First-principles data

formula & space group & measured & functional & result \\
\hline
monoclinic C$_{12}$H$_6$Br$_4$ & C2/c & - & r²SCAN+rVV10 & minimum carbon–hydrogen bond distance d$_{min}$ 1.08 angstrom; shortest C–C distance 1.38 angstrom; minimum carbon–bromine bond distance d$_{min}$ 1.90 angstrom \\
trigonal radium niobium vanadium oxide (Ra$_3$Nb$_2$VO$_9$) & P$\bar{3}$m1 & - & r²SCAN+U & minimum niobium–oxygen bond distance d$_{min}$ 1.94 angstrom; minimum vanadium–oxygen bond distance d$_{min}$ 2.16 angstrom; minimum radium–oxygen bond distance d$_{min}$ 2.92 angstrom \\
tetragonal Ti$_2$Ir$_2$PdCuAl$_2$ & P$\bar{4}$m2 & - & r2SCAN & minimum iridium–aluminum bond distance d$_{min}$ 2.63 angstrom; minimum titanium–copper bond distance d$_{min}$ 2.63 angstrom; minimum titanium–iridium bond distance d$_{min}$ 2.63 angstrom; minimum palladium–aluminum bond distance d$_{min}$ 2.66 angstrom \\
Ce2OBr3 & C2/m & - & r²SCAN+rVV10 & m*$_{DOS}$ (electrons) 18 mₑ; electron effective density of states (Nc) at 300 K 1.9e+21 cm^-3; ΔE to next CB (same spin) 0.01 eV; absolute energy difference between the majority- and minority-spin conduction band edges 0.22 eV; effective mass of holes 6.8 mₑ; hole density-of-states effective mass 5.7 mₑ \\
monoclinic Sr(VO)$_2$(PO$_4$)$_2$·4H$_2$O & Cc & volume 9.52 Å³/atom (diffraction) & r²SCAN+U & average volume per atom 9 Å³/atom \\
orthorhombic intermetallic La$_7$Co$_2$Ag$_2$ & Imm2 & - & r2SCAN & average atomic basin volume of lanthanum from Bader analysis 28.4 Å3; average atomic basin volume of cobalt from Bader analysis 25.3 Å3; average atomic basin volume of silver from Bader analysis 33.5 Å3 \\
orthorhombic titanium nickel carbide (Ti$_7$NiC$_5$) & Cmcm & - & r2SCAN & bare Drude plasma energy 2.68 eV; lowest principal unscreened plasma frequency 1.35 eV; lowest plasmon energy 11.83 eV; total solar absorptance of an opaque surface 47 %; luminous transmittance of a 10 nm thick film 25 %; hyperbolic bandwidth 0.00 eV \\
vacancy-ordered double perovskite Cs2TeCl6 & Fm-3m & - & r²SCAN+rVV10 & average atomic basin volume of cesium from Bader analysis 36.4 Å3; average atomic basin volume of tellurium from Bader analysis 16.8 Å3; average atomic basin volume of chlorine from Bader analysis 31.5 Å3 \\